Computed values

According to PBEsol+D3(BJ), fluorite-type AuIn2 (+2% uniaxial strain along [110]) has a computed bandgap energy of 0.00 eV. Measurements on unstrained AuIn2 (Fm-3m) find a band gap of 0 eV (a metal, no gap). At the PBE level, tetragonal RuRhAl2 (space group P4/mmm, no. 123) shows a density of states within about 0.2 eV of the Fermi energy of 0.417 states/eV per atom and a mean Fermi speed of 5.524 10⁵ m/s. According to PBEsol+SOC, fcc elemental silver (+1.5% biaxial strain in the (001) plane) (remark: doubtful: the k-mesh, or the interpolation on it, may be too coarse) has an energy relative to the unstrained structure of 0.057 meV per atom and an average in-plane stress (σxx + σyy)/2 (tensile > 0) of 0.512 GPa. According to r²SCAN+D3(BJ), 1T-tin(IV) sulfide has a hole conductivity effective mass (directional harmonic mean) of 1.335 m_0.